Simulation summary

- chalcopyrite CuInSe$_{2}$(110) surface, slab thickness = 8.2 Å: r²SCAN calculated energy band gap 0.9 eV; vs measured: bulk CuInSe2 (chalcopyrite, I-42d): band gap = 1.0 eV (direct)
- MgZn4SSe4 (R3m), (11-20) surface, 4.0 Å film: HSE06 calculated energy band gap 3.5 eV
- InTe(101) surface (I4/mcm), slab thickness = 5.4 Å: HSEsol calculated energy band gap 1.0 eV; vs measured: bulk InTe (tetragonal TlSe-type, I4/mcm): band gap = 0.4 eV (77 K, scanning tunnelling spectroscopy)
- CsI$_{3}$(001) surface (Pnma), slab thickness = 15.7 Å: HSE06 calculated energy band gap 2.8 eV; vs measured: bulk CsI3 (Pnma): band gap = 1.79 eV (single crystal)
- CdI2-type SnSe$_{2}$, nanosheet, N = 2 layers: HSE06@PBE calculated energy band gap 1.2 eV; vs measured: bulk SnSe2 (P-3m1): band gap = 1.0 eV
- Sn$_{3}$WS$_{4}$Se$_{4}$ (P-6m2): HSE06 calculated energy band gap 0.0 eV
- wurtzite AlP (P63mc), (10-10) surface, 10.0 Å film: r²SCAN calculated energy band gap 2.2 eV; vs measured: bulk AlP (zincblende, F-43m): band gap = 2.45 eV (298 K, indirect)
- Ta2VCN2 (Amm2), (010) surface, 4.5 Å film: PBE calculated energy band gap 0.0 eV